At the HSE06 hybrid DFT level, W₂Ru₄IrPt (P1, no. 1) shows a calculated band gap of 0.00 eV.
According to PBEsol+DMFT, LuCoC₂ (P4/nmm, no. 129) has a calculated band gap of 0.00 eV. In experiments on LuCoC2 (Amm2), the band gap is 0 eV (a metal, no gap).
According to HSE06 hybrid DFT, Ba3MnSb2O6 (P-3m1) (at 6 GPa) has a calculated band gap of 0.00 eV.
According to rVV10, C₂H₁₂B₂N₂ (P2₁/c, no. 14) has a calculated band gap of 5.98 eV.
According to PBEsol+DMFT, Zn₅NiSe₈ (F4̄3m, no. 216) has a calculated band gap of 0.00 eV.
According to ωB97X, C₄H₈N₁₀O₈ (P1̄, no. 2) ((010) in-plane biaxial strain of +0.8%) has a calculated band gap of 8.59 eV.
At the rev-vdW-DF2 level, Cu₂CrSe₄ (Ama2, no. 40) shows a calculated band gap of 0.00 eV.
At the vdW-DF2 level, PtSe2 (Pa-3) shows a calculated band gap of 0.00 eV. As measured, PtSe2 (1T, P-3m1) has a band gap of 0.62 eV (film, bilayer, scanning tunneling spectroscopy).
According to HSE06+D3(BJ), GeS₂ (germanium(IV) sulfide) (P4₂/nmc, no. 137) has a calculated band gap of 2.46 eV. In the lab, GeS2 (phase not stated) shows a band gap of 3.4 eV.
At the rVV10 level, C₁₀H₃Br₂Cl₂IN₂ (P1, no. 1) (at 2 GPa) shows a calculated band gap of 2.73 eV.
According to HSE06@PBE, Li₄CdP₂ (R3̄m, no. 166) has a calculated band gap of 1.21 eV.
At the HLE16 level, RbKZrCl₆ (I4̄, no. 82) shows a calculated band gap of 3.75 eV.
According to DFT (PBEsol), Mg4Ge3Se5Te2 (R3m) (-3% biaxial strain in the (0001) plane) has a calculated band gap of 0.33 eV.
At the DFT (PBEsol) level, Cr₃Mo₃Si₂ (R3̄, no. 148) (-1% uniaxial strain parallel to [11̄00]) shows a calculated band gap of 0.00 eV.
At the SCAN0 level, B₃P₂As (Pmm2, no. 25) (at 4 GPa) shows a calculated band gap of 2.64 eV.
At the evGW0@r²SCAN level, SrCu₆F₈ (R3̄, no. 148) (+2.25% (0001) biaxial strain, out-of-plane dimension fixed) shows a calculated band gap of 1.89 eV.